Calculated properties

[r²SCAN+D4] InGa4P2As3 in I-4m2, (100) surface, 8.0 Å film (remark: doubtful: it includes the strain energy of another functional's geometry): surface energy σ = 0.86 J/m²
[HSE12s] CsPbI3 in Cmcm: computed band gap = 3.06 eV
[r²SCAN] zinc-blende SeZn in F-43m, substitutional Fe impurity at the Zn site, 1-in-27 replacement: unit-cell edge length a = 5.667 Å, average distance from the dopant site to its 4 nearest neighbors = 2.451 Å, ΔV/V (per-atom volumes) = 0.041 %
[HISS] scandium copper silicide (ScCu2Si) in Cmcm, (001) surface plane, d_slab = 12.6 Å: D(E) averaged from about 0.2 eV below to about 0.2 eV above EF = 0.184 states/eV per atom
[rVV10] Pb4S3Se in Pmmm, neutral Pb self-interstitial, 32-atom cell, chemical potentials of the pure elements: ΔEf = 2.69 eV
[r²SCAN] Fe-Pt compound FePt5 in P4/mmm, (110) surface plane, d_slab = 7.7 Å (remark: doubtful): D(E) averaged from about 0.2 eV below to about 0.2 eV above EF = 0.976 states/eV per atom
[HSE] copper iron aluminum oxide (Cu2FeAlO4) in P-3m1, (10-10) surface plane, d_slab = 9.8 Å: computed band gap = 1.38 eV
[r²SCAN+rVV10] τ-Al3B6Co20, substitutional Br impurity at the B site, 1-in-6 replacement: substitution energy = 4.58 eV
[GFN1-xTB (tight binding)] Al3As5Ga3P in R3: shear modulus (VRH average) = 31.28 GPa, modulus of elasticity (Hill average) = 80.48 GPa, elastic stiffness c11 = 108.5 GPa, elastic stiffness c12 = 46.51 GPa, elastic stiffness c13 = 31.59 GPa, elastic stiffness c33 = 129.0 GPa
[GGA-PBEsol] magnesium mercury telluride (MgHg2Te3) in Cmc2_1, (100) surface plane, d_slab = 6.9 Å: surface energy σ = 0.16 J/m²
[HSE] strontium lanthanum oxide (Sr2La2O5) in Cmce: computed widest band gap in the vicinity of the Fermi level = 4.966 eV, computed ε(lowest unoccupied) − ε(highest occupied) = 4.966 eV
[r²SCAN] CeSb in Fm-3m: D(E) averaged from about 0.2 eV below to about 0.2 eV above EF = 1.101 states/eV per atom, average vF = 0.534 10⁵ m/s, near-EF spin polarization = 95.01 %, highest spin magnetic moment among all atomic sites = 0.973 Bohr magnetons [experiment: ordered moment 2.06 μB (for Ce)]
[r²SCAN] Nb3TaVN5 in Cm: formation enthalpy = -1.34 eV/atom
[GGA-PBEsol] Cd3SSeTe(10-10) surface in P6_3mc, d_slab = 3.8 Å: E_vac − E_CBM = 3.78 eV
[PET-OMAD-S (machine-learned potential)] AgCu3Hg2S4Se4Sn2 in P1: formation enthalpy = -0.26 eV/atom
[vdW-DF] Ca-Zn-Ga compound Ca6Zn5Ga in Cmmm, (010) surface plane, d_slab = 15.3 Å: E_vac − EF = 2.02 eV